| Crystal | Symmetry | Case | Method | Remark | Result | observed |
|---|---|---|---|---|---|---|
| trigonal Sn$_{3}$TiS$_{3}$Se$_{5}$ | No. 156 | (0001) in-plane biaxial strain of -0.5% | r²SCAN | doubtful: the k-points may have missed a band edge, or a crossing of bands | reciprocal of the direction-averaged inverse hole effective mass 0.430 mₑ | - |
| Mg3H4O5 | P-3m1 | +0.8% uniaxial strain along [1-100] | PBE+D3(BJ) | - | reciprocal of the direction-averaged inverse hole effective mass 1.242 mₑ; strain energy E$_{s}$ 0.199 meV per atom; stress along the uniaxial loading direction (positive for tension) 1.341 GPa | - |
| SrGa2Se4 | Cccm | -1.2% biaxial strain in the (010) plane | PBEsol+D3 | - | computed E$_{g}$ (direct) 1.874 eV | - |
| TaCo2 | Fd-3m | - | GGA-PBEsol | - | mass per unit volume 13.57 g/cm³; average nearest-neighbor distance ⟨d$_{NN}$⟩ 2.482 Å; cell length a 6.638 Å; mean distance d$_{avg}$ of the 16 nearest atoms from the Ta site 2.783 Å | a = 6.761 Å (C15, 298 K); TaCo2 (α, MgZn2 type, P63/mmc): density 12.73 g/cm³ (X-ray density, X-ray diffraction) |
| tetragonal thallium rubidium nickel fluoride TlRbNiF$_{4}$ | No. 107 | - | PET-OMat-S (machine-learned potential) | - | G$_{Hill}$ 15.76 GPa; aggregate Young's modulus Y (VRH) 41.31 GPa; elastic stiffness c11 80.12 GPa; elastic stiffness c12 27.07 GPa; elastic stiffness c13 19.65 GPa; elastic stiffness c33 46.93 GPa | - |
| tetragonal aluminum silver telluride AlAgTe$_{2}$ | No. 113 | - | LDA | without LO-TO splitting | top zone-centre optical mode 273 1/cm | - |
| CsCu2Cl3 | Cmcm | - | GGA-PBEsol | - | atomic volume 25.5 Å³/atom | volume 26.35 Å³/atom (diffraction) |
| orthorhombic intermetallic TaNbNi$_{6}$ | No. 25 | (100) in-plane biaxial strain of -0.75% | SevenNet-l3i5 (machine-learned potential) | - | strain energy E$_{s}$ 1.415 meV per atom; mean in-plane stress (negative in compression) -2.482 GPa | - |